Calculated properties

formula & symmetry & case & theory & remark & result & measured \\
\hline
SnGe4STe4 & R3m & +0.75% biaxial strain in the (11-20) plane & GGA-PBE & - & calculated Eg^dir 0.625 eV & - \\
fluorite CaF2 & - & - & WC & - & calculated Eg^dir 7.574 eV & smallest direct gap = 12.1 eV (far-UV reflectance) \\
Ga3Al3Sb3Bi2As & Cm & under 3 GPa pressure & GGA-PBE & - & calculated Eg^dir 0.281 eV & - \\
GaAl2B3N6 & Cm & uniaxial strain ε = -3% along [100] & GGA-PBE & - & calculated Eg^dir 4.292 eV & - \\
MnPSe3 & R-3 & under 4 GPa pressure & HSE & - & calculated Eg^dir 1.935 eV; largest on-site spin moment 4.401 μ_B & MnPSe3 (R-3): ordered moment = 4.67 μB (for Mn, give or take 0.15, at 15 K, by neutron total scattering, on a powder); MnPSe3 (R-3) at ambient pressure: band gap = 2.5 eV \\
WMoTe4 & - & sheet & GGA-PBE & - & calculated Eg^dir 1.062 eV & - \\
alpha-quartz SiO2 & P3121 & (0001) in-plane biaxial strain of -2% & HSE & - & calculated Eg^dir 8.059 eV & unstrained SiO2 (P42/mnm): optical gap = 8.75 eV (single crystal, 290 K, optical absorption threshold) \\
HfZrN2O & Cm & (010) in-plane biaxial strain of +4.5%, no out-of-plane cell relaxation & r²SCAN & - & calculated Eg^dir 2.372 eV & - \\
RbLiPb2Cl6 & P4/mmm & - & HSE & - & calculated Eg^dir 2.358 eV & - \\
27R-SiC & R3m & +3% biaxial strain in the (0001) plane & r²SCAN & - & calculated Eg^dir 3.511 eV & unstrained SiC (3C, F-43m): smallest direct gap = 6.0 eV (298 K) \\
AlGa2As3 & I-4m2 & constrained to the AlGa2P3 lattice & GGA-PBEsol & - & calculated Eg^dir 1.369 eV & - \\
Zn8Se2Te3S3 & Pm & - & GGA-PBEsol & - & calculated Eg^dir 0.737 eV & - \\
α-LiGaO2 & R-3m & - & HSE06@PBE & - & calculated Eg^dir 6.373 eV & LiGaO2 (Pna21): band gap = 5.2 eV \\
AgYF2I2 & R3m & on the lattice of NaYF2I2 & PBE+D3(BJ) & - & calculated Eg^dir 0.778 eV & - \\
BiSbS3 & - & sheet & HSE & - & calculated Eg^dir 1.792 eV & - \\
Sb4S3Se3 & P21/m & (001) in-plane biaxial strain of +1% & LDA & - & calculated Eg^dir 0.797 eV & Sb4S3Se3 (alloy, Pnma): band gap = 1.33 eV (nanostructure, optical absorption) \\
GaSc4Al2N7 & I4mm & (110) in-plane biaxial strain of +0.75% & GGA-PBE & - & calculated Eg^dir 0.326 eV & - \\
Sn3Ge5Se7Te & Pm & +1.8% [100]/[010] shear strain & HSE06@PBE & - & calculated Eg^dir 1.060 eV & - \\
Al2TeSe & R3m & - & HSE06@PBE & - & calculated Eg^dir 1.952 eV & - \\
hexagonal GeSb4Te7 & P-3m1 & -1% biaxial strain in the (0001) plane & HSE06@PBE & doubtful: the step to a band edge, which was taken from another method's bands, may not hold here & calculated Eg^dir 0.280 eV & - \\
3R-MoS2 & R3m & - & SCAN & - & calculated Eg^dir 1.851 eV & - \\
CO2 & Fd-3m & - & GGA-PBE & - & calculated Eg^dir 4.302 eV & - \\
delafossite CuYO2 & R-3m & +6.75% shear strain between [0001] and [1-100] & GLLB-SC & - & calculated Eg^dir 5.340 eV & - \\
zinc blende AlAs & F-43m & (001) in-plane biaxial strain of -3% & LDA & - & calculated Eg^dir 2.244 eV & unstrained AlAs (F-43m): smallest direct gap = 3.02 eV (300 K) \\